Computed values

Task: estimate the PBE0 result for Ba2CoO4 [P21/c].
Answer: maximum magnetic moment on an individual atom 3.03 μB, μ_0M_s 0.00 T and lowest energy among non-FM spin configurations, referenced to FM -5 meV per magnetic atom
Experiment gives it an ordered moment of 2.69 μB (for Co, at 5 K, by neutron diffraction, on a single crystal).

Q: What does r2SCAN give for copper(III) fluoride [R-3c]?
A: The largest altermagnetic band splitting is 0.12 eV and the stabilization energy of the best altermagnetic state over the best non-altermagnetic state is 44.6 meV per magnetic atom.

Task: estimate the r2SCAN+rVV10 result for Mn1 O2 Sr1 [P4/mmm].
Answer: crystallographic density D_x 5.44 g/cm3, decomposition energy ΔE_d (compound minus competing phases) 23 meV/atom, E_coh per atom 5.30 eV atom⁻¹ and N(E_F) 0.17 per eV per atom

Task: estimate the r2SCAN result for Co8 Hf6 Ir8 Si7 [Fm-3m].
Answer: maximum magnetic moment on an individual atom 1.24 μB, μ_0M_s 0.00 T, magnitude of the spin polarization at the Fermi level 0.0 % and lowest energy among non-FM spin configurations, referenced to FM -48 meV per magnetic atom

Q: What does HSEsol give for Cd1 Mg3 S4 [R-3m]?
A: The net magnetic moment μ is 0.00 μB per atom.

Task: estimate the r2SCAN result for Li3 Mn1 P1 S1 [I2_12_12_1].
Answer: crystallographic density D_x 2.37 g/cm3, decomposition energy ΔE_d (compound minus competing phases) 102 meV/atom and E_coh per atom 3.42 eV atom⁻¹

Q: What does r2SCAN give for S8 Ta1 Tl6 V1 [P-43m]?
A: The mean atomic volume is 28.2 Å³/atom.

Task: estimate the r2SCAN+D4 result for Br1 H1 S1 [P2_1].
Answer: net magnetic moment μ 0.00 μB per atom

Task: estimate the HSEsol result for Ca1 Cl4 Ge2 [C2/m].
Answer: theoretical E_g 1.24 eV

Task: estimate the PBE result for SiBPO6 [P1].
Answer: net magnetic moment μ 0.00 μB per atom

Task: estimate the r2SCAN result for Ba2 H4 N2 S1 [C2/m].
Answer: mean atomic volume 17.6 Å³/atom

Task: estimate the PBEsol result for L21 Fe2CrGa.
Answer: theoretical E_g 0.00 eV

Task: estimate the r2SCAN+U result for Mn1 O4 Ta1 [P2/c].
Answer: enthalpy of formation -2.71 eV atom⁻¹

Q: What does r2SCAN+rVV10 give for KPt2AlO6 [C2/m]?
A: The theoretical E_g is 2.81 eV.

Task: estimate the r2SCAN result for barium magnesium orthosilicate [P6_3].
Answer: enthalpy of formation -3.16 eV atom⁻¹

Q: What does r2SCAN+U+rVV10 give for Co1 I10 Y6 [P-1]?
A: The enthalpy of formation is -1.32 eV atom⁻¹.

Task: estimate the r2SCAN result for Cs1 Sc1 Te3 Zn1 [Cmcm].
Answer: theoretical E_g 1.29 eV

Task: estimate the a Pourbaix diagram (r2SCAN+rVV10, with tabulated energies of ions and oxides) result for La4 O4 Se3 [C2/m].
Answer: maximum fraction of atoms other than O and H dissolved or released as gas at pH 7 between −0.7 and 0.7 V 100 %, PBR based on oxygen-containing solid products at the largest decomposition driving force (pH 7, −0.7 to 0.7 V) 0.0 and max. ΔG_pbx (pH 7, −0.7 to 0.7 V) 0.53 eV atom⁻¹

Q: What does r2SCAN give for N8 Na5 [I4/mmm]?
A: The crystallographic density D_x is 2.06 g/cm3, the decomposition energy ΔE_d (compound minus competing phases) is 20 meV/atom, the E_coh per atom is 3.47 eV atom⁻¹ and the N(E_F) is 0.46 per eV per atom.

Q: What does PBE give for B4 Co4 Lu1 [P4_2/nmc]?
A: The crystallographic density D_x is 8.78 g/cm3, the decomposition energy ΔE_d (compound minus competing phases) is -9 meV/atom, the E_coh per atom is 5.98 eV atom⁻¹ and the N(E_F) is 0.63 per eV per atom.

Q: What does r2SCAN give for Cs3KPb4 [P-4n2]?
A: The enthalpy of formation is -0.30 eV atom⁻¹.

Q: What does PBE give for Ag1 Ba1 Mg2 [Cmcm]?
A: The shear elastic modulus is 15 GPa and the E is 37 GPa.

Task: estimate the HSE06 result for calcium selenite [P4_1].
Answer: theoretical E_g 5.45 eV

Q: What does HSE06 give for K2Te [Fm-3m]?
A: The theoretical E_g^dir is 3.05 eV.